In experiments on InP (P63mc), the band gap is 1.42 eV (nanostructure, 300 K, photoluminescence). At the WC level, wurtzite InP shows a computed electronic band gap of 0.52 eV.

According to r2SCAN meta-GGA, YbAg2P2 (ytterbium silver phosphide) [P-3m1] (same cell size and shape as YbZn2P2) has a computed electronic band gap of 0.00 eV.

According to DFT-LDA, Mg2Pb2SSe3 [P3m1] has a computed electronic band gap of 1.26 eV.

According to AM05, AlHf2NbO8 (aluminum hafnium niobium oxide) [I-4m2] (ε_biax = -1.6% in the (001) plane) has a computed electronic band gap of 2.48 eV.

At the revPBE0 level, C3H3N7S3 [P-1] shows a computed electronic band gap of 2.45 eV.

Experimentally, SiSe2 (phase not stated) has a band gap of 2.4 eV. According to HSE06+D3(BJ), SiSe2 [P-3m1] has a computed electronic band gap of 1.03 eV.

According to HSE06 hybrid DFT, K2TaRuO6 (potassium tantalum ruthenium oxide) [Fm-3m] (remark: not the ground state; doubtful) has a computed electronic band gap of 1.05 eV.

At the HSE12s level, TaCoNiAl intermetallic [F-43m] shows a computed electronic band gap of 0.00 eV.

At the DFT-LDA level, NbVPd6 intermetallic [P-6m2] shows a computed electronic band gap of 0.00 eV.

Experimentally, FePd3 (Pm-3m) has a band gap of 0 eV (a metal, no gap). At the HISS level, L12 FePd3 [Pm-3m] shows a computed electronic band gap of 0.00 eV.

According to HSEsol, Sn2ZrS4Te2 [P-3m1] (at 6 GPa) has a computed electronic band gap of 0.00 eV.

At the HSE06 hybrid DFT level, Sr2Mg2SiGe [Pmc2_1] (same cell size and shape as Ba2Mg2SiGe) shows a computed electronic band gap of 0.40 eV.